DFT results

SbSeI in #62
functional: PBE0
cell length a: 9.106 Å
length of lattice vector b: 4.155 Å
unit-cell edge length c: 10.963 Å
observed: a = 8.708, b = 4.131, c = 10.422 Å (on the paper's own axes)

o-SiP
functional: DFT-HSE06
cell length a: 3.517 Å
length of lattice vector b: 20.468 Å
unit-cell edge length c: 15.502 Å
observed: a = 3.526, b = 20.563, c = 13.666 Å (293 K, diffraction, on the paper's own axes)

C15 LaPt2 in #227
functional: AM05
cell length a: 7.732 Å
observed: a = 7.781 Å (diffraction)

ferruccite (NaBF4)
functional: vdW-DF-cx
cell length a: 6.921 Å
length of lattice vector b: 6.265 Å
unit-cell edge length c: 6.926 Å
observed: a = 6.837, b = 6.262, c = 6.792 Å (diffraction, on the paper's own axes)

Na2SrGeS4 in R3c
functional: optB86b-vdW
cell length a: 23.519 Å
unit-cell edge length c: 6.933 Å
observed: a = 23.543, c = 6.946 Å (296 K, diffraction)

K2WO4 in #12
functional: optB88-vdW
cell length a: 12.349 Å
length of lattice vector b: 6.072 Å
unit-cell edge length c: 7.527 Å
β angle: 115.59 degrees
observed: a = 12.39, b = 6.105, c = 7.56 Å (crystal structure determination, on the paper's own axes)

cubic NaClO3
functional: r2SCANh
cell length a: 6.523 Å
observed: a = 6.576 Å (295 K)

α-SrSiO3 in #15
functional: revPBE+D3
cell length a: 12.343 Å
length of lattice vector b: 7.152 Å
unit-cell edge length c: 10.962 Å
β angle: 111.44 degrees
observed: a = 12.305, b = 7.129, c = 10.861 Å (single crystal, single-crystal diffraction, on the paper's own axes)